CHf₂N (space group P4/mmm) ((001) plane strained biaxially by -0.8%) was studied in DFT (PBE), where its volume equals 12 Å³/atom.
Within PET-OMat-S (machine-learned potential), 4H-Ge ((0001) plane strained biaxially by -1.2%) is found to have a volume of 23 Å³/atom. Experiment gives unstrained Ge (Fd-3m) a volume of 22.63 Å³/atom (298 K, diffraction).
Within SevenNet-l3i5 (machine-learned potential), ordered Ge₀.₇₅Si₀.₂₅O₂ (space group C2/m) is found to have an energy relative to the P2/m order of -2.483 meV/atom.
Within DFT (PBEsol), an ultrathin sheet of InS₆Sb₃ (remark: doubtful) is found to have an ionization potential of 5.6 eV.
Cr6CoCu (space group P-6m2) was studied in DFT (PBE), where its density equals 7.778 g/cm³, its mean distance to the nearest neighbour equals 2.478 Å, its lattice constant a equals 5.108 Å, its lattice constant c equals 4.104 Å and its mean distance from the Cr site to its 12 nearest neighbours equals 2.535 Å.
Within DFT (PBEsol), ordered Si₀.₅Sn₀.₅ (space group R-3m) (+2% (11-20) biaxial strain, out-of-plane dimension fixed) is found to have an energy relative to the unstrained cell of 9.569 meV/atom and a mean in-plane stress, positive in tension of 2.737 GPa.
ordered Ge₀.₅Si₀.₅N (space group R3m) was studied in PBE+D3(BJ), where its density equals 4.063 g/cm³, its mean distance to the nearest neighbour equals 1.820 Å, its lattice constant a equals 2.945 Å, its lattice constant c equals 21.02 Å and its mean distance from the Ge site to its 3 nearest neighbours equals 2.010 Å.
Within DFT (PBE), an ultrathin sheet of ordered TiSe₁.₅S₁.₅ (remark: doubtful: the gap is so narrow that the bands may be crossed or inverted) is found to have a computed band gap of 0.1 eV.
Within DFT (PBEsol), MoReS₂Te₂ (space group Imm2) ((001) plane strained biaxially by -1.2%) is found to have a density of states within about 0.4 eV of the Fermi level of 0.395 states/eV per atom, an energy relative to the unstrained cell of 2.067 meV/atom and a mean in-plane stress, positive in tension of -1.253 GPa.
wolframite-type O₄WZn ([100] axis strained uniaxially by +1.5%) was studied in HSE06@PBE, where its computed band gap equals 4.8 eV.
Ga₂N₆ScY₃ (space group Cm) was studied in HSEsol, where its computed band gap equals 2.8 eV.
Within DFT (PBEsol), GaPb (space group I-4m2) is found to have a computed band gap of 0.0 eV.